At the r²SCAN level, PbSn4S5 (R-3m) shows a calculated electronic band gap of 0.0 eV.
At the PBEsol level, In$_{4}$BPSb$_{4}$ (R3m) shows a formation energy from the elements of 0.2 eV/atom.
At the HSE06 level, La$_{2}$GeMoO$_{8}$ (I$\bar{4}$) shows a formation energy from the elements of -2.7 eV/atom.
According to BEEF-vdW, BaHOAt (C2/m) has a calculated electronic band gap of 3.1 eV.
According to PET-OMat-S (machine-learned potential), Sn$_{2}$Ru (I4/mcm) (ε$_{biax}$ = +1.6% in the (100) plane, all other strains zero) has a min. optical phonon freq. at Γ (imag. as negative) of 76.84 cm^-1.
At the AM05 level, PbLi$_{3}$ (Fm$\bar{3}$m) (at 3 gigapascals) (remark: without LO-TO splitting) shows a highest optical phonon frequency at Γ of 401 cm^-1.
At the evGW@r2SCAN level, AlGa$_{2}$BP$_{4}$ (P$\bar{4}$2m) shows a calculated electronic band gap of 1.9 eV.
According to LDA, Ba4H4IBr3 (I4mm) has a calculated direct gap E$_{g}$,dir of 2.831 eV.
According to MS-PBEl, Be2Mg2STe3 (Pmm2) has a calculated direct gap E$_{g}$,dir of 2.038 eV.
According to r²SCAN, AlIrHfMg (F$\bar{4}$3m) has a min. optical phonon freq. at Γ (imag. as negative) of 141.0 cm^-1.
At the optB88-vdW level, Ge$_{5}$SnS$_{4}$Se$_{2}$ (P$\bar{3}$m1) (remark: doubtful: it includes the strain energy of another functional's geometry) shows a formation energy from the elements of -0.4 eV/atom.
At the PBEsol level, CsLiAg2Br4 (I222) shows an average electron effective mass of 0.50 mₑ.
At the PBEsol level, InHg$_{2}$CuTe$_{4}$ (Cm) shows a volume of 32 A^3/atom.
At the PET-OMAD-S (machine-learned potential) level, Au$_{3}$Zr$_{2}$Cd (P4/mmm) (remark: without LO-TO splitting) shows a highest optical phonon frequency at Γ of 167 cm^-1.
According to PET-MAD-S 1.6 (machine-learned potential), Ti$_{2}$MgO$_{4}$ (Fd$\bar{3}$m) has a volume of 11 A^3/atom.
At the GFN1-xTB (tight binding) level, silicon (C2/m) shows a volume of 23 A^3/atom. When Si (Fd-3m) is measured, the volume is 20.02 Å³/atom (diffraction).